Computed values

When Ca2VN3 (space group C2/c) is calculated with r²SCAN+rVV10 with independent particles and HSE06's gap, where absorption reaches 1 per μm (remark: by direct transitions alone, 0.08 eV above the indirect gap), the photon energy at which the absorption coefficient reaches 1 μm⁻¹ is 2.83 eV.
When AgAsOF4 (space group I-4) is calculated with an independent-particle absorption spectrum (r²SCAN+rVV10, shifted to HSE06's gap) (remark: by direct transitions alone, 0.60 eV above the indirect gap), the photon energy at which the absorption coefficient reaches 1 μm⁻¹ is 4.33 eV.
We ran r²SCAN with independent particles and HSE06's gap, where absorption reaches 1 per μm on K4TaSe4F (space group P-43m) (remark: by direct transitions alone, 0.13 eV above the indirect gap) and found that its photon energy at which the absorption coefficient reaches 1 μm⁻¹ is 3.50 eV.
We ran r²SCAN with independent particles and HSE06's gap, where absorption reaches 1 per μm on ZnSnS2 (space group Pnma) (gap: HSE06, wavelength: 589, thickness: 500) (remark: by direct transitions alone, 0.57 eV above the indirect gap) and found that its photon energy at which the absorption coefficient reaches 1 μm⁻¹ is 2.80 eV.
We ran an independent-particle absorption spectrum (r²SCAN, shifted to HSE06's gap) on trigonal antimony triiodide and found that its photon energy at which the absorption coefficient reaches 1 μm⁻¹ is 2.58 eV, its ion-clamped dielectric constant within the independent-particle approximation (IPA) is 7.96 and its calculated absorption onset relative to the band gap is 0.00 eV. In experiments on it, the electronic permittivity is 4.4 (along c).
When Cs2VOF5 (space group Cm) is calculated with an independent-particle absorption spectrum (r²SCAN, shifted to HSE06's gap) (remark: by direct transitions alone, 0.07 eV above the indirect gap), the photon energy at which the absorption coefficient reaches 1 μm⁻¹ is 4.96 eV.
We ran r²SCAN with independent particles and optB86b-vdW's gap, where absorption reaches 1 per μm on alpha-arsenic telluride (space group C2/m) (remark: by direct transitions alone, 0.15 eV above the indirect gap) and found that its photon energy at which the absorption coefficient reaches 1 μm⁻¹ is 0.46 eV.
When Ba3SrTa2O9 (space group P63/m) (gap: G0W0, wavelength: 233, thickness: 500) is calculated with r²SCAN+rVV10 with independent particles and G0W0's gap, where absorption reaches 1 per μm, the photon energy at which the absorption coefficient reaches 1 μm⁻¹ is 6.51 eV.
When Sr3Ga2Se6 (space group C2/c) is calculated with r²SCAN+rVV10 with independent particles and HSE06's gap, where absorption reaches 1 per μm, the photon energy at which the absorption coefficient reaches 1 μm⁻¹ is 3.20 eV.
We ran r²SCAN+rVV10 with independent particles and r²SCAN+rVV10's gap, where absorption reaches 1 per μm on chalcopyrite AgAlSe2 (space group I-42d) and found that its photon energy at which the absorption coefficient reaches 1 μm⁻¹ is 2.03 eV.
We ran r²SCAN+rVV10 with independent particles and HSE06's gap, where absorption reaches 1 per μm on GaAl2AsSe3 (space group Pmm2) (remark: 0.43 eV above the gap) and found that its photon energy at which the absorption coefficient reaches 1 μm⁻¹ is 2.60 eV.
When SbB3O6 (space group C2) is calculated with r²SCAN with independent particles and HSE06's gap, where absorption reaches 1 per μm (remark: by direct transitions alone, 0.53 eV above the indirect gap), the photon energy at which the absorption coefficient reaches 1 μm⁻¹ is 5.85 eV.
We ran r²SCAN+rVV10 with independent particles and HSE06's gap, where absorption reaches 1 per μm on NaAlSi2C3 (space group P63/mmc) (remark: by direct transitions alone, 0.73 eV above the indirect gap) and found that its photon energy at which the absorption coefficient reaches 1 μm⁻¹ is 3.68 eV.
When Na4Si5O12 (space group Ima2) (gap: HSE06, wavelength: 250, thickness: 500) is calculated with r²SCAN+rVV10 with independent particles and HSE06's gap, where absorption reaches 1 per μm (remark: by direct transitions alone, 0.33 eV above the indirect gap), the photon energy at which the absorption coefficient reaches 1 μm⁻¹ is 6.79 eV.
When Hg2Mo2O7 (space group P-1) is calculated with r²SCAN with independent particles and HSE06's gap, where absorption reaches 1 per μm (remark: by direct transitions alone, 0.04 eV above the indirect gap), the photon energy at which the absorption coefficient reaches 1 μm⁻¹ is 3.29 eV.
When Hg3BO3 (space group R-3c) is calculated with r²SCAN with independent particles and HSE06's gap, where absorption reaches 1 per μm (remark: by direct transitions alone, 0.22 eV above the indirect gap), the photon energy at which the absorption coefficient reaches 1 μm⁻¹ is 3.89 eV.